* BN (space group F-43m): DFT (LDA) (remark: without LO-TO splitting) ω_max(Γ) 1068 1/cm [expt.: highest zone-centre phonon 1055 cm⁻¹ (zinc blende, UV Raman)]
* AlB2N2P (space group P3m1), +0.75% biaxial strain in the (0001) plane: PBE0 computed direct band gap 3.109 eV